DFT results

* ZnAs$_2$ (space group No. 14), Tl$_\text{Zn}$ center (site 2 of 2), 6.25% Tl doping: r²SCAN lattice constant a 9.306 Å, lattice constant b 7.712 Å, lattice constant c 8.111 Å, mean distance from the doped site to its 4 nearest neighbours 2.714 Å, change in volume per atom 1.764 %
* NaMnCl3 (space group R-3), neutral Na vacancy, 30-atom cell, from the pure elements: PBEsol formation energy 3.05 eV
* (010)-oriented ordered Cd$_{0.8}$Hg$_{0.2}$Se$_{0.2}$Te$_{0.8}$ surface (space group No. 44), 11.4 Å thin film: HSE12 electron affinity 4.10 eV
* CaMgCu (space group No. 129): r²SCAN lattice constant a 4.269 Å, lattice constant c 7.592 Å, density 3.070 g/cm³, mean distance to the nearest neighbour 2.883 Å, shortest distance between two atoms 2.742 Å
* (100)-oriented AgCuSb surface (space group No. 129), 12.5 Å thin film: HSE06 work function 4.74 eV
* Pb$_6$SnS$_7$ (space group No. 71): HSE06 calculated widest gap near the Fermi level 0.608 eV, calculated gap between filled and empty levels 0.608 eV
* (010)-oriented NiTi surface (space group No. 62), 6.1 Å thin film: PET-OMat-S (machine-learned potential) surface energy 2.13 J/m²
* wurtzite CdTe (space group No. 186), Mn$_\text{Cd}$ center, 1 out of 18: RS-DDH calculated widest gap near the Fermi level 1.615 eV, calculated gap between filled and empty levels 1.615 eV, net spin moment of the cell 5 μB, largest spin moment on one atom 4.439 μB; vs experiment: CdTe (P63mc): band gap = 1.47 eV (film, UV-Vis absorption)
* Ti$_2$MoCu (space group No. 225): PET-OMAD-S (machine-learned potential) shear modulus (Hill average) 60.33 GPa, Young's modulus (Hill average) 160.5 GPa, elastic constant C11 219.5 GPa, elastic constant C12 126.8 GPa, elastic constant C44 71.93 GPa, Poisson's ratio (Hill average) 0.330
* (101)-oriented CaRhBi$_2$ surface (space group No. 129), 8.2 Å thin film: PBEsol density of states within about 0.2 eV of the Fermi level 0.338 states/eV per atom
* Pb$_4$SnS$_2$Se$_3$ (space group No. 8): r²SCAN (remark: doubtful) electron effective mass 0.14 electron masses
* PtCu$_2$Al (space group No. 119), Cu$_\text{Al}^{0}$ center, 32-atom supercell, referenced to the pure elements: HSE06 (remark: doubtful: it includes the strain energy of another functional's geometry) formation energy 1.19 eV
* Cs2InBr5 (space group P4/mmm): HSE06 shear modulus (Hill average) 4.22 GPa, Young's modulus (Hill average) 10.95 GPa, elastic constant C11 16.29 GPa, elastic constant C12 1.43 GPa, elastic constant C13 4.55 GPa, elastic constant C33 34.47 GPa
* Ti$_2$WCo (space group No. 123), V$_\text{W}^{0}$ center, supercell size: 32 atoms: r2SCAN+rVV10 density of states within about 0.4 eV of the Fermi level 0.870 states/eV per atom, spin polarisation near the Fermi level 6.96 %, net spin moment of the cell 2.749 μB, largest spin moment on one atom 1.304 μB
* Mn$_2$FeGe$_3$ (space group No. 65): PBEsol volume 14.3 Å³ per atom
* Ba$_2$V$_3$O$_9$ (space group No. 4), Rh$_\text{V}$ center (site 2 of 3), 1 out of 6: r²SCAN (remark: doubtful) calculated widest gap near the Fermi level 0.910 eV
* Y4N2STe2 (space group C2/m), neutral Te vacancy, 27-atom cell, from the pure elements: PBEsol formation energy 3.06 eV
* Zr$_6$FeSb$_2$ (space group No. 157): HSE06 density of states within about 0.4 eV of the Fermi level 0.679 states/eV per atom
* YIrGe (space group Pnma), (010) surface, 4.3 Å film: r²SCAN calculated band gap 0.00 eV
* ordered Al$_{0.5}$Ga$_{0.5}$Se (space group No. 8): PET-OMat-S+D3(BJ) (machine-learned potential) formation energy -0.62 eV per atom
* BaMgAg (space group No. 129): SevenNet-l3i5 (machine-learned potential) elastic constant C44 9.74 GPa, Poisson's ratio (Hill average) 0.327, longitudinal speed of sound in a polycrystal 2.579 km/s, transverse speed of sound in a polycrystal 1.309 km/s, elastic Debye temperature 137.7 K
* Co12CuPd3 (space group P-6m2): PET-OMat-S (machine-learned potential) volume 11.9 Å³ per atom
* Cu8O7 (space group I-4m2), neutral O vacancy (site 5 of 5), 30-atom cell, Cu-rich: r²SCAN formation energy 0.49 eV
* ZrTa2 (space group Fd-3m), neutral Zr vacancy, 24-atom cell: r²SCAN density of states within about 0.4 eV of the Fermi level 1.287 states/eV per atom